Computed values

YRhNi2 (C2/m, monoclinic) | HSE06 (remark: doubtful: it relaxed to a cell whose proportions differ from the given one's by over 8%) | magnetic moment: 0.3 μB per atom
Co2PdPt5 (I4/mmm, tetragonal), uniaxial [001] strain of +2.4%, laterally clamped | LDA (VWN) | magnetic moment: 0.7 μB per atom
Co2FeSi (Fm-3m, cubic), +1.5% (001) biaxial strain | HSE06 | magnetic moment: 1.5 μB per atom; vs lab value: unstrained Co2FeSi (Fm-3m): saturation moment per atom 1.45 μB (polycrystal, 4.2 K, SQUID magnetometry)
Heusler MnCo2Ge, -1.5% (001) biaxial strain | LDA | magnetic moment: 1.2 μB per atom; vs lab value: unstrained MnCo2Ge (Fm-3m): saturation moment per atom 1.25 μB (polycrystal, 4.2 K, magnetisation at 70 kOe)
MnZn3Te4 (P-42m, tetragonal) | r²SCAN | magnetic moment: 0.0 μB per atom
Hf4PtCo (P4/mmm) | r²SCAN | magnetic moment: 0.1 μB per atom
CsErS2 (R-3m, rhombohedral), +2.4% (0001) biaxial strain | PBEsol+SOC | magnetic moment: 0.7 μB per atom
CeAg2Cd (Fm-3m), on the lattice of CeAg2In | GGA-PBEsol | magnetic moment: 0.2 μB per atom
LaFe2Ge (R-3m, rhombohedral) | GGA-PBEsol (remark: doubtful: it relaxed to a cell whose proportions differ from the given one's by over 8%) | magnetic moment: 0.6 μB per atom
chromium monocarbide (Fm-3m, cubic) | LDA (VWN) | magnetic moment: 0.5 μB per atom
Cd2MnCl6 (P-31m, trigonal) | DSH | magnetic moment: 0.6 μB per atom
ZrVS3Se (P3m1, trigonal), lattice fixed to that of ZrSnS3Se | r²SCAN+rVV10 | magnetic moment: 0.2 μB per atom
CuC4N2H4Cl2 (C2/m, monoclinic), P = 6 GPa | HSE06+D3(BJ) | magnetic moment: 0.1 μB per atom
TiNbO4 (I-4m2, tetragonal), -1% [001] uniaxial strain | r²SCAN | magnetic moment: 0.1 μB per atom
Ag2MnInO4 (C2/m, monoclinic) | HSE06 | magnetic moment: 0.0 μB per atom
TiFeNiAl (F-43m, cubic), +4.5% (001) biaxial strain | r²SCAN | magnetic moment: 0.2 μB per atom
CaMnF6 (R-3, rhombohedral), -1.5% [0001] uniaxial strain | LDA | magnetic moment: 0.4 μB per atom
WCo2Ni (P4/mmm, tetragonal), lattice fixed to that of TiCo2Ni | LDA | magnetic moment: 0.0 μB per atom
CrTiSiC3 (P3m1, trigonal), lattice fixed to that of WTiSiC3 | HSE06 | magnetic moment: 0.3 μB per atom
Cs2MoOBr5 (I4mm, tetragonal), +1.5% (001) biaxial strain | HSE06 | magnetic moment: 0.1 μB per atom
Sc3CoIn2 (P4/mmm, tetragonal), -2.4% (110) biaxial strain | BEEF-vdW | magnetic moment: 0.1 μB per atom
Gd3KNa2S6 (C2/m, monoclinic) | r²SCAN | magnetic moment: 1.8 μB per atom
Ti3Zn2Ge (P4/mmm, tetragonal) | AM05 | magnetic moment: 0.0 μB per atom
AlCoRuNi (Pmmm, orthorhombic) | MS-PBEl | magnetic moment: 0.7 μB per atom